DFT results

According to PBEsol, intermetallic Zr2Cu2GaAl [P-6m2] has a mean atomic volume of 16.3 A^3/atom.
At the TPSSh level, the magnesium zinc cadmium oxide Mg2ZnCdO4 [I-4] shows a mean atomic volume of 13.0 A^3/atom.
According to HSE06, intermetallic V6Mo3MnCr2 [Cmmm] has a mean atomic volume of 13.0 A^3/atom.
According to PBEsol, intermetallic Sr2IrPtIn4 [Amm2] has a mean atomic volume of 23.6 A^3/atom.
At the SCAN level, MgCd3S3Se [P3m1] (at 4 GPa) shows a mean atomic volume of 23.9 A^3/atom.
According to rev-vdW-DF2, Sb3GaN2As2 [Cmm2] has a mean atomic volume of 22.8 A^3/atom.
At the PET-MAD-S 1.6 (machine-learned potential) level, zircon-type VScO4 shows a mean atomic volume of 11.8 A^3/atom. In experiments on it, the volume is 11.79 Å³/atom (296 K, diffraction).
At the PBEsol level, the sodium selenide NaSe3 [Imm2] shows a mean atomic volume of 24.8 A^3/atom.
At the r2SCAN+rVV10 level, intermetallic TaAu2 [I4/mmm] shows a mean atomic volume of 17.1 A^3/atom.
At the PBEsol level, SnZnCu2SeTe3 [Cm] shows a mean atomic volume of 26.6 A^3/atom.
According to r2SCAN+SOC, the francium cesium platinum hydride Fr3CsPt2H4 [Amm2] ((100) plane strained biaxially by +1.5%) has a mean atomic volume of 28.0 A^3/atom.
At the HSE12s level, WSi3C4 [Amm2] ((001) plane strained biaxially by -3%) shows a mean atomic volume of 10.6 A^3/atom.